With SevenNet-0 (machine-learned potential), we obtain for rhombohedral Ru2NiAgAl4 (R-3m, #166) a volume of 14 Å³ per atom. In the lab, HfSiO4 (I41/amd) shows a volume of 10.73 Å³/atom (diffraction). Calculations on monoclinic hafnium(IV) silicate (HfSiO4) (C2, #5) with LDA yield a volume of 22 Å³ per atom. With PBEsol, we obtain for trigonal Ga2PAs (P3m1, #156) (under an applied pressure of 4.5 GPa) a volume of 20 Å³ per atom. As measured, unstrained ZrSiTe (P4/nmm) has a volume of 21.66 Å³/atom (295 K, diffraction). Calculations on ZrSiTe (P4/nmm) (-3% uniaxial strain along [110]) with PBE+D3(BJ) yield a volume of 20 Å³ per atom. Calculations on Ru2GeSi (P4/mmm) (at 8 GPa) with PBE yield a volume of 13 Å³ per atom. With LDA, we obtain for Y2ScAlO6 (P-6m2) a volume of 12 Å³ per atom. When Ge (Fd-3m) is measured, the volume is 22.63 Å³/atom (diffraction). With MS2, we obtain for germanium (Ge) a volume of 23 Å³ per atom. Calculations on tetragonal ZrTa2 (I4/mmm, #139) with PET-OMat-S (machine-learned potential) yield a volume of 20 Å³ per atom.